Relaxed structures from a DFT study of interstitial F in Nb2O5 (C2/c)

They can include metastable forms and reference structures, such as a clean host or a free molecule. Learned potentials proposed many of the starting structures, and made any amorphous part.

A periodic cell (FNb20O50, charge -1), relaxed in DD-RSH-CAM with forces of up to 0.11 eV/Å left:
71
Lattice="6.3972 -7.3394 0.0298 -7.8231 -2.4465 5.3619 -4.9713 -7.3394 -5.4214" pbc="T T T"
O 1.067 -14.077 -4.073
Nb -0.735 -13.486 -4.085
Nb -3.542 -11.026 -4.078
Nb -3.545 -6.101 -4.05
O -1.75 -14.985 -3.362
O -1.655 -10.125 -3.404
O -4.059 -9.569 -2.872
O 2.187 -11.982 -2.762
O -0.745 -12.516 -2.602
O -7.234 -10.061 -2.631
O -0.763 -7.57 -2.608
O -3.232 -11.909 -2.052
O 3.083 -9.447 -1.99
O -3.233 -7.005 -2.045
O -5.921 -8.14 -1.778
Nb -4.266 -13.403 -1.366
O -6.089 -12.794 -1.386
Nb -1.46 -10.999 -1.388
Nb -4.204 -8.549 -1.399
Nb -7.819 -8.434 -1.373
Nb -1.451 -6.087 -1.373
Nb 2.153 -10.966 -1.302
O 0.341 -10.403 -1.338
Nb 2.175 -6.093 -1.308
O 0.338 -5.531 -1.245
O -2.697 -14.351 -0.675
O -8.839 -11.875 -0.7
O -2.405 -9.49 -0.688
O 3.939 -7.026 -0.675
O -2.471 -4.577 -0.692
F -6.974 -7.079 -0.15
O -5.043 -14.909 -0.114
O -4.924 -10.008 -0.147
O 1.481 -7.601 -0.067
O -4.977 -5.135 -0.06
O 1.496 -2.696 -0.122
O -7.867 -9.52 0.007
O -7.868 -14.41 0.089
O -1.495 -12.003 0.089
O -1.514 -7.091 0.095
O -1.493 -2.201 0.073
O -4.047 -12.511 0.626
O -10.346 -10.069 0.641
O -4.01 -7.649 0.65
O 2.46 -5.219 0.707
O -3.967 -2.766 0.672
O -6.765 -11.599 1.313
Nb -8.558 -11.037 1.294
Nb -4.938 -11.025 1.31
Nb -2.167 -8.569 1.327
Nb -8.419 -6.202 1.259
O -0.372 -4.273 1.342
Nb -2.191 -3.68 1.332
O -0.37 -9.186 1.368
Nb 1.43 -8.571 1.409
Nb -4.934 -6.119 1.405
O -3.197 -10.069 1.993
O -9.509 -7.641 1.957
O -6.723 -6.542 1.974
O -3.168 -5.242 2.009
O -5.67 -9.49 2.58
O 0.703 -7.048 2.571
O -5.521 -4.481 2.584
O -8.713 -5.086 2.672
O -2.183 -7.584 2.788
O -4.616 -7.014 3.41
O -4.67 -2.02 3.393
Nb -2.863 -11.022 3.976
O -1.082 -10.382 4.04
Nb -2.892 -6.071 4.048
Nb -5.639 -3.561 4.066

A periodic cell (FNb20O50, net moment 1 μB), relaxed in DD-RSH-CAM with forces of up to 0.18 eV/Å left:
71
Lattice="6.3972 -7.3394 0.0298 -7.8231 -2.4465 5.3619 -4.9713 -7.3394 -5.4214" pbc="T T T"
Nb -0.748 -13.504 -4.063
Nb -3.527 -11.025 -4.07
O -5.34 -6.76 -4.1
Nb -3.565 -6.114 -4.069
O -1.758 -15 -3.362
O -1.693 -10.124 -3.395
O 2.187 -11.98 -2.789
O -4.137 -9.548 -2.849
O -0.758 -12.514 -2.599
O -7.188 -10.008 -2.646
O -0.759 -7.561 -2.627
O -3.249 -11.901 -2.061
O 3.104 -9.443 -2.005
O -3.233 -7.008 -2.043
O -5.98 -7.993 -1.603
Nb -4.275 -13.408 -1.429
O -6.084 -12.794 -1.372
Nb -1.441 -10.982 -1.396
Nb -4.226 -8.526 -1.391
Nb -1.446 -6.088 -1.382
Nb 2.174 -10.956 -1.335
O 0.353 -10.394 -1.349
Nb -7.837 -8.457 -1.34
Nb 2.176 -6.09 -1.31
O 0.356 -5.52 -1.293
O -2.663 -14.334 -0.775
O -8.86 -11.933 -0.698
O -2.422 -9.486 -0.693
O 3.958 -7.022 -0.678
O -2.46 -4.568 -0.71
O -5.011 -14.916 -0.133
O -4.929 -10.021 -0.135
O 1.5 -7.611 -0.094
O -4.961 -5.167 -0.121
O 1.474 -2.692 -0.11
O -1.459 -12.034 0.05
O -7.908 -9.655 -0.046
O -7.84 -14.421 0.122
O -1.497 -7.087 0.08
O -1.474 -2.175 0.078
F -7.168 -7.39 0.339
O -10.357 -10.089 0.635
O -3.975 -7.652 0.648
O -3.958 -12.533 0.662
O 2.464 -5.221 0.692
O -3.962 -2.775 0.654
Nb -8.611 -6.127 1.22
O -6.751 -11.623 1.326
Nb -8.554 -11.044 1.291
Nb -4.959 -11.002 1.333
O -0.359 -9.202 1.347
Nb -2.146 -8.581 1.314
O -0.357 -4.28 1.338
Nb -2.131 -3.602 1.298
Nb 1.443 -8.584 1.385
Nb -4.767 -6.054 1.372
O -9.543 -7.632 1.934
O -3.171 -10.085 2.003
O -6.694 -6.335 1.996
O -3.144 -5.211 1.981
O 0.679 -7.045 2.517
O -5.644 -9.496 2.559
O -5.53 -4.525 2.594
O -8.694 -5.105 2.709
O -2.178 -7.582 2.771
O -4.605 -7.031 3.412
O -4.666 -2.048 3.374
Nb -2.841 -10.974 3.969
O -1.065 -10.372 4.034
Nb -2.882 -6.11 4.079
Nb -5.626 -3.576 4.074

A periodic cell (FNb20O50, charge +3), relaxed in DD-RSH-CAM with forces of up to 0.37 eV/Å left:
71
Lattice="6.3972 -7.3394 0.0298 -7.8231 -2.4465 5.3619 -4.9713 -7.3394 -5.4214" pbc="T T T"
O 1.007 -14.105 -4.109
Nb -0.796 -13.465 -4.091
Nb -3.643 -6.161 -4.102
Nb -3.697 -10.903 -3.992
O -1.779 -14.955 -3.392
O -1.705 -9.992 -3.365
O 2.202 -11.992 -2.806
O -4.247 -9.451 -2.812
O -0.62 -7.305 -2.804
O -0.804 -12.431 -2.661
O -7.196 -9.975 -2.639
O 0.525 -7.869 -2.252
O -3.267 -11.851 -2.08
O 3.075 -9.423 -2.06
O -3.165 -6.967 -2.083
Nb -1.484 -10.877 -1.479
Nb -4.25 -13.402 -1.375
O -6.065 -12.796 -1.416
Nb 2.113 -10.958 -1.367
O 0.314 -10.369 -1.393
Nb -7.901 -8.472 -1.432
O -6.07 -7.842 -1.417
Nb -4.317 -8.438 -1.315
Nb -1.546 -6.033 -1.301
O 0.3 -5.388 -1.323
Nb 2.063 -5.871 -1.121
O -2.48 -14.279 -0.68
O -8.87 -11.872 -0.724
O -2.453 -9.404 -0.703
O 3.836 -6.972 -0.696
O -2.488 -4.526 -0.702
O -4.961 -14.891 -0.121
O -4.956 -9.947 -0.137
O -4.964 -5.102 -0.147
O 1.432 -2.619 -0.069
O -7.933 -14.409 0.007
O -7.873 -9.491 -0.001
O 1.429 -7.514 0.001
O -1.471 -11.864 0.078
O -1.479 -7.04 0.114
O -1.55 -2.14 0.072
O -4.007 -12.49 0.597
O -10.372 -10.056 0.598
O -3.971 -7.593 0.6
O -4.002 -2.747 0.637
O 2.36 -5.149 0.662
Nb -8.54 -11.149 1.008
O -6.775 -11.691 1.106
Nb -8.45 -5.925 1.16
Nb -4.963 -11.043 1.268
O -0.442 -9.191 1.336
Nb -2.215 -8.599 1.281
O -6.774 -6.709 1.3
Nb -4.968 -6.06 1.335
O -0.438 -4.236 1.315
Nb -2.271 -3.608 1.322
Nb 1.374 -8.573 1.388
F -9.55 -7.565 1.925
O -3.363 -10.003 2.001
O -3.217 -5.177 2.012
O 0.711 -7.073 2.607
O -5.693 -4.613 2.584
O -6.166 -9.659 2.658
O -8.66 -5.048 2.682
O -2.225 -7.572 2.755
O -4.754 -7.053 3.304
O -4.715 -2.083 3.36
Nb -2.822 -6.135 3.936
Nb -2.992 -10.937 4.005
O -1.17 -10.321 3.994
Nb -5.796 -3.571 4.022

A periodic cell (FNb20O50, charge +5), relaxed in HSE06 with forces of up to 0.54 eV/Å left:
71
Lattice="6.3972 -7.3394 0.0298 -7.8231 -2.4465 5.3619 -4.9713 -7.3394 -5.4214" pbc="T T T"
Nb -3.632 -11.14 -4.205
O -5.351 -6.849 -4.172
Nb -0.731 -13.468 -4.134
Nb -3.667 -6.069 -4
O -1.595 -10.106 -3.5
O -1.694 -15.058 -3.407
O -4.141 -9.611 -2.978
O 2.155 -11.981 -2.825
O -0.707 -12.564 -2.588
O -7.125 -10.099 -2.644
O -0.669 -7.654 -2.592
O -3.143 -11.906 -2.095
O -3.216 -7.08 -2.077
O 3.189 -9.494 -2.024
Nb -1.418 -10.812 -1.824
Nb -4.154 -8.64 -1.484
Nb -7.726 -8.484 -1.495
Nb -4.16 -13.426 -1.382
O -5.985 -12.805 -1.395
O -5.958 -7.954 -1.439
Nb -1.419 -6.159 -1.355
Nb 2.156 -6.199 -1.358
O 0.378 -5.531 -1.368
Nb 2.247 -10.937 -1.326
O 0.361 -10.461 -1.324
O -8.822 -11.874 -0.758
O -2.368 -9.538 -0.755
O -2.311 -14.304 -0.713
O 3.982 -7.058 -0.725
O -2.474 -4.619 -0.739
O -4.87 -10.148 -0.255
O 1.486 -2.798 -0.251
O 1.495 -7.684 -0.18
F -4.856 -5.345 -0.218
O -4.85 -14.919 -0.111
O -7.846 -14.42 0.042
O -7.797 -9.471 0.065
O -1.478 -7.132 0.129
O -1.481 -2.238 0.106
O -0.771 -11.86 0.455
O -3.71 -12.569 0.611
O -10.358 -10.116 0.636
O -3.953 -7.832 0.593
O 2.463 -5.282 0.64
O -3.984 -2.874 0.636
Nb -8.279 -10.929 1.21
O -0.401 -4.447 1.24
O -6.611 -11.722 1.313
Nb -4.798 -11.03 1.268
Nb -2.072 -8.622 1.331
O -6.698 -6.788 1.296
Nb -8.636 -6.382 1.337
Nb -2.197 -3.753 1.309
O -0.284 -9.182 1.362
Nb 1.525 -8.582 1.364
Nb -4.857 -6.477 1.412
O -0.546 -11.4 1.588
O -3.071 -10.184 1.961
O -9.542 -7.81 2.01
O -3.292 -5.257 1.988
O -5.897 -4.473 2.113
O -5.572 -9.532 2.46
O 0.819 -7.09 2.576
O -2.209 -7.596 2.776
O -8.581 -5.282 2.758
O -4.724 -6.977 3.278
O -4.649 -2.174 3.345
Nb -2.815 -11.03 4.033
Nb -2.791 -6.059 4.001
O -7.385 -3.09 3.973
Nb -5.586 -3.467 4.366

A periodic cell (FNb20O50, charge +5), relaxed in DD-RSH-CAM with forces of up to 0.39 eV/Å left:
71
Lattice="6.3972 -7.3394 0.0298 -7.8231 -2.4465 5.3619 -4.9713 -7.3394 -5.4214" pbc="T T T"
O 1.038 -14.14 -4.156
Nb -0.753 -13.467 -4.163
Nb -3.649 -11.147 -4.196
Nb -3.668 -6.074 -4.001
O -1.579 -10.09 -3.505
O -1.702 -15.05 -3.402
O -4.128 -9.636 -2.953
O 2.162 -11.999 -2.809
O -7.159 -10.096 -2.671
O -0.728 -12.55 -2.642
O -0.689 -7.646 -2.629
O -3.141 -11.914 -2.1
O -3.225 -7.098 -2.09
O 3.184 -9.519 -2.032
Nb -1.429 -10.81 -1.856
Nb -4.154 -8.655 -1.477
Nb -7.739 -8.486 -1.51
O -5.962 -8.004 -1.459
Nb -4.151 -13.433 -1.369
O -5.984 -12.839 -1.389
Nb -1.437 -6.176 -1.376
O 0.365 -5.579 -1.379
Nb 2.244 -10.959 -1.326
O 0.348 -10.52 -1.314
Nb 2.146 -6.219 -1.347
O -8.821 -11.876 -0.763
O -2.366 -9.552 -0.764
O -2.309 -14.308 -0.705
O 3.976 -7.085 -0.722
O -2.485 -4.635 -0.74
O -4.844 -10.143 -0.231
O 1.5 -7.677 -0.152
F -4.827 -5.311 -0.172
O 1.489 -2.784 -0.205
O -4.833 -14.895 -0.081
O -7.883 -14.428 0
O -7.812 -9.466 0.046
O -1.502 -7.153 0.1
O -1.489 -2.256 0.082
O -0.617 -11.782 0.549
O -3.698 -12.562 0.604
O -10.366 -10.098 0.616
O -3.964 -7.819 0.586
O 2.445 -5.283 0.621
O -3.986 -2.862 0.627
Nb -8.278 -10.916 1.183
O -0.421 -4.42 1.228
O -6.606 -11.679 1.298
Nb -4.784 -11.023 1.282
Nb -2.078 -8.612 1.32
O -6.711 -6.735 1.254
Nb -8.65 -6.383 1.335
Nb -2.224 -3.747 1.294
O -0.289 -9.15 1.383
Nb 1.522 -8.58 1.379
Nb -4.861 -6.476 1.423
O -0.455 -11.379 1.658
O -3.071 -10.175 1.965
O -9.553 -7.796 2.032
O -3.292 -5.265 1.993
O -5.815 -4.453 2.21
O -5.561 -9.554 2.484
O 0.838 -7.092 2.601
O -8.581 -5.271 2.732
O -2.225 -7.591 2.754
O -4.747 -6.998 3.258
O -4.653 -2.167 3.348
Nb -2.819 -11.051 4.022
Nb -2.791 -6.06 3.983
O -7.387 -3.119 3.993
Nb -5.584 -3.47 4.365

A periodic cell (FNb20O50, charge +4, atomic moments summing to 0.9 μB), relaxed in r2SCAN with forces of up to 0.88 eV/Å left:
71
Lattice="6.3972 -7.3394 0.0298 -7.8231 -2.4465 5.3619 -4.9713 -7.3394 -5.4214" pbc="T T T"
Nb -0.715 -13.643 -4.335
Nb -3.559 -11.065 -4.058
O -5.342 -6.859 -4.006
Nb -3.548 -6.12 -4.047
O -1.608 -10.144 -3.474
O -1.703 -14.97 -3.328
O 2.175 -11.951 -2.781
O -4.109 -9.522 -2.83
O -7.067 -10.077 -2.496
O -0.738 -7.742 -2.38
O -0.553 -12.456 -2.319
O -3.069 -11.824 -2.029
O 3.221 -9.419 -1.995
O -3.221 -6.95 -1.954
Nb -1.432 -10.493 -1.605
Nb -4.15 -13.349 -1.362
Nb -7.818 -8.558 -1.422
O -6.034 -7.821 -1.444
O 0.315 -5.357 -1.39
O -5.95 -12.624 -1.267
Nb 2.248 -10.896 -1.299
O 0.4 -10.217 -1.258
Nb -4.283 -8.483 -1.326
Nb 2.03 -6.12 -1.285
Nb -1.477 -6.141 -1.248
O -0.559 -13.004 -1.123
O -2.467 -14.363 -0.653
O -8.795 -11.811 -0.688
O 4.016 -7.005 -0.663
O -2.449 -4.534 -0.645
O -2.411 -9.335 -0.548
O -1.151 -12.106 -0.206
O -4.921 -10.027 -0.181
O 1.453 -2.716 -0.164
O -4.943 -14.868 -0.134
O 1.459 -7.628 -0.137
F -4.865 -5.172 -0.091
O -7.717 -9.382 0.249
O -1.39 -2.191 0.187
O -7.801 -14.331 0.317
O -1.398 -7.011 0.336
O -3.756 -12.507 0.679
O -10.298 -10.09 0.683
O -3.933 -7.67 0.741
O 2.477 -5.258 0.721
O -3.92 -2.798 0.731
O -6.703 -11.742 1.338
Nb -4.923 -11.014 1.347
Nb -8.432 -10.869 1.276
O -6.696 -6.813 1.262
Nb -8.575 -6.27 1.322
O -0.36 -9.317 1.413
Nb 1.405 -8.622 1.427
O -0.337 -4.445 1.364
Nb -2.145 -3.729 1.385
Nb -2.134 -8.541 1.503
Nb -4.926 -6.257 1.634
O -9.526 -7.722 2.033
O -3.132 -10.114 2.063
O -3.123 -5.255 2.107
O -5.664 -9.505 2.516
O -5.662 -4.563 2.5
O 0.743 -7.033 2.557
O -8.412 -5.156 2.792
O -2.135 -7.584 3.054
O -4.676 -6.973 3.449
O -4.621 -2.068 3.385
Nb -2.701 -11.079 4.002
O -1.017 -10.189 4.122
Nb -5.645 -3.638 4.078
Nb -2.732 -6.009 4.181

A periodic cell (FNb20O50, charge +2, atomic moments summing to 0.9 μB), relaxed in r2SCAN with forces of up to 0.33 eV/Å left:
71
Lattice="6.3972 -7.3394 0.0298 -7.8231 -2.4465 5.3619 -4.9713 -7.3394 -5.4214" pbc="T T T"
Nb -0.717 -13.542 -4.091
Nb -3.522 -11.101 -4.123
O -5.32 -6.927 -4.114
Nb -3.625 -6.028 -4.007
O -1.732 -15.093 -3.428
O -1.707 -10.177 -3.443
O -4.241 -9.545 -2.984
O 2.114 -11.894 -2.929
O -0.696 -12.542 -2.572
O -7.093 -10.097 -2.599
O -0.659 -7.654 -2.515
O -3.22 -11.913 -2.081
O -3.211 -6.991 -2.077
O 3.189 -9.431 -2.039
Nb -4.206 -8.552 -1.465
Nb -4.23 -13.456 -1.423
O -6.027 -12.728 -1.401
Nb -1.417 -11.005 -1.407
Nb -7.773 -8.561 -1.423
O -6.015 -7.846 -1.413
Nb 2.14 -6.164 -1.38
Nb -1.397 -6.106 -1.396
O 0.389 -5.369 -1.394
Nb 2.224 -10.902 -1.343
O 0.398 -10.336 -1.308
O -2.438 -14.375 -0.758
O -2.439 -9.449 -0.757
O -2.441 -4.55 -0.751
O -8.862 -11.899 -0.737
O 3.974 -7.026 -0.728
F -4.835 -5.435 -0.472
O -4.943 -15.021 -0.26
O -4.962 -10.111 -0.309
O 1.442 -7.686 -0.242
O 1.425 -2.746 -0.22
O -7.807 -14.439 0.103
O -1.443 -11.999 0.117
O -7.843 -9.574 0.108
O -1.443 -7.067 0.149
O -1.422 -2.204 0.132
O -3.927 -12.639 0.623
O -3.965 -7.756 0.609
O 2.471 -5.303 0.639
O -3.941 -2.87 0.608
O -10.357 -10.146 0.73
Nb -4.907 -11.04 1.237
O -6.718 -6.886 1.219
O -6.685 -11.839 1.327
Nb -8.43 -11.113 1.328
O -0.35 -9.309 1.292
Nb -2.122 -8.619 1.297
Nb 1.442 -8.626 1.328
Nb -8.565 -6.194 1.258
O -0.342 -4.491 1.305
Nb -2.112 -3.757 1.301
Nb -4.933 -6.312 1.388
O -5.799 -4.327 1.485
O -3.149 -10.177 1.946
O -9.543 -7.729 1.939
O -3.247 -5.243 1.955
O -5.683 -9.543 2.416
O 0.723 -7.103 2.463
O -5.822 -4.816 2.705
O -2.131 -7.609 2.814
O -8.516 -5.19 2.781
O -4.631 -7.063 3.283
O -4.667 -2.178 3.298
Nb -2.81 -10.995 3.999
O -1.014 -10.255 3.979
Nb -2.834 -6.094 4.013
Nb -5.639 -3.432 4.372
